Computed values

crystal, symmetry, system, theory, remark, result, observed
PbSe3 (lead selenide), P2_1/m, -, r²SCAN+rVV10, -, shear modulus 11 GPa; Young's modulus 29 GPa, -
Pr3Au3Bi4, I-43d, -, HSE06, 4f levels left out, theoretical least direct gap 0.76 eV, -
intermetallic MgZr3Zn4, I4/mmm, -, r2SCAN, -, net magnetic moment 0.0 μB per atom, -
intermetallic MgZr3Fe8, R3m, -, r2SCAN, -, magnetisation μ0M in r2SCAN 0.96 T, -
Fe5Co4Ge, C2/m, (010) surface, r2SCAN, -, surface energy 2.4 J/m², -
ordered Ba0.2Sr0.8TiO3, P4/mmm, -, HSE06, -, theoretical band gap with spin-orbit coupling 3.28 eV, "Ba0.2Sr0.8TiO3 (alloy, Pm-3m): smallest direct gap 3.63 eV (film, optical transmission)"
Cu2CoO4 (copper cobalt oxide), Fd-3m, -, r²SCAN+U, -, shear modulus 65 GPa; Young's modulus 175 GPa, -
Cs2LiVO4 (cesium lithium vanadium oxide), Cmc2_1, -, the RPA on the volume (on r²SCAN's orbitals), -, volume by the RPA 18.66 Å³ per atom, volume 19.02 Å³/atom (diffraction)
BaGa2Te4 (barium gallium telluride), P4/nbm, -, HSE06, -, theoretical band gap 1.1 eV, -
C6H3O4N2Cl, P2_1/c, -, HSE06, -, theoretical least direct gap 3.50 eV, -
YZr4O9, P1, -, r2SCAN, -, density 5.77 g/cm³; energy above competing phases 83 meV/atom; cohesive energy 7.39 eV/atom, -
CsLaTe2, R-3m, compare: mixture, PBEsol, -, volume in PBEsol 41.68 Å³ per atom; formation energy in PBEsol -1.461 eV per atom, -
Rb2SrCl4, Pbam, (111) surface, r2SCAN, -, surface energy 0.2 J/m², -
tetragonal inverse Heusler Mn2RhSn(0 1 3) surface, -, -, r2SCAN, -, surface energy 1.4 J/m², -
AgMgGaSe3 (silver magnesium gallium selenide), Cc, -, HSE06, -, theoretical band gap 2.1 eV, -
Ca3C3Cl2, Cmcm, -, r2SCAN, -, net magnetic moment 0.0 μB per atom, -
intermetallic Ca3ScAl8, R3m, -, r2SCAN, -, mass that the first step takes up as F2 5.0 %, -
FeCo3Ni3, P63/m, (10-10) surface, r2SCAN, -, surface energy 2.6 J/m², -
Sc6Co2Ge (scandium cobalt germanide), Immm, -, r2SCAN, -, formation energy -0.4 eV per atom, -
Ba3FeSbO7, I4mm, -, HSE06, -, theoretical band gap 2.5 eV, -
MgGaVO4 (magnesium gallium vanadium oxide), Imma, -, r²SCAN+U, -, shear modulus 74 GPa; Young's modulus 195 GPa, -
CuNbO3 (copper niobium oxide), C2/m, -, r²SCAN+U, -, density 4.94 g/cm³; energy above competing phases 23 meV/atom, -
LiCaH (lithium calcium hydride), P4/nmm, -, r2SCAN, -, mean energy to give off all its H2 2.02 eV per molecule; mass that it can give off as H2 2.10 %, -
intermetallic HfCoGa2(1 1 0) surface, I4mm, non-spin-polarized, r2SCAN, -, work function 4.6 eV, -